Simulation summary

r2SCAN+U run on clinopyroxene NaMnGe₂O₆ finished: volume per atom = 11.6 Å³/atom
DFT (r2SCAN) run on orthorhombic Ca₅Sn₂ in No. 66 finished: volume per atom = 32.5 Å³/atom
r2SCAN+U run on triclinic Fe₅Cr(PO₄)₆ in No. 1 finished: volume per atom = 11.3 Å³/atom
DFT (r2SCAN) run on HoIn in Pm-3m finished: volume per atom = 25.8 Å³/atom [expt.: volume = 26.88 Å³/atom (diffraction)]
DFT (r2SCAN) run on tetragonal Fe₃B₂ in No. 127 finished: volume per atom = 8.8 Å³/atom
DFT (r2SCAN) run on magnetite (iron(II,III) oxide) in No. 227 finished: volume per atom = 10.4 Å³/atom [expt.: volume = 10.53 Å³/atom (8 K, diffraction)]
r2SCAN+U run on tetragonal Rb₂MnF₄ (rubidium tetrafluoromanganate(II)) in No. 139 finished: volume per atom = 17.8 Å³/atom
DFT (r2SCAN) run on Mg32WPt16Sn15 in Fmm2 finished: volume per atom = 19.4 Å³/atom
DFT (r2SCAN) run on La35LuMo6O72 in P1 finished: volume per atom = 15.9 Å³/atom
DFT (r2SCAN) run on monoclinic Ta₂NbS₆ in No. 12 finished: volume per atom = 21.0 Å³/atom
r2SCAN+rVV10 run on trigonal BaPt₂O₆ in No. 162 finished: volume per atom = 15.1 Å³/atom
r2SCAN+rVV10 run on rhombohedral Ra₃Lu₄O₉ in No. 148 finished: volume per atom = 16.4 Å³/atom
hybrid DFT (HSE06) run on tetragonal GeSiS₄ in No. 82 finished: volume per atom = 23.6 Å³/atom
r2SCAN+rVV10 run on Sr2IrSi in R3m finished: volume per atom = 31.0 Å³/atom
DFT (r2SCAN) run on hexagonal LaCuZn in No. 189 finished: volume per atom = 20.9 Å³/atom
DFT (r2SCAN) run on trigonal CaHf₂OsIr₂ in No. 164 finished: volume per atom = 17.7 Å³/atom
r2SCAN+rVV10 run on PbSb2O6-type calcium metaantimonate in No. 162 finished: volume per atom = 13.2 Å³/atom [expt.: volume = 13.27 Å³/atom (294 K, diffraction)]
r2SCAN+rVV10 run on rhombohedral ScInSe₂ in No. 166 finished: volume per atom = 25.1 Å³/atom
r2SCAN+rVV10 run on tetragonal Li₂MgCdP₂ in No. 115 finished: volume per atom = 18.2 Å³/atom
DFT (r2SCAN) run on Y4ZrRh5 in P4/mmm finished: volume per atom = 19.5 Å³/atom
DFT (r2SCAN) run on orthorhombic Cs₂CaTe₂ in No. 72 finished: volume per atom = 50.7 Å³/atom
DFT (r2SCAN) run on monoclinic Sr₃Si₂As₄ in No. 15 finished: volume per atom = 27.1 Å³/atom [expt.: volume = 26.78 Å³/atom (diffraction)]
DFT (r2SCAN) run on cubic HfRu₃B in No. 221 finished: volume per atom = 13.7 Å³/atom
DFT (r2SCAN) run on luzonite-type InGa₃P₄ in No. 215 finished: volume per atom = 21.6 Å³/atom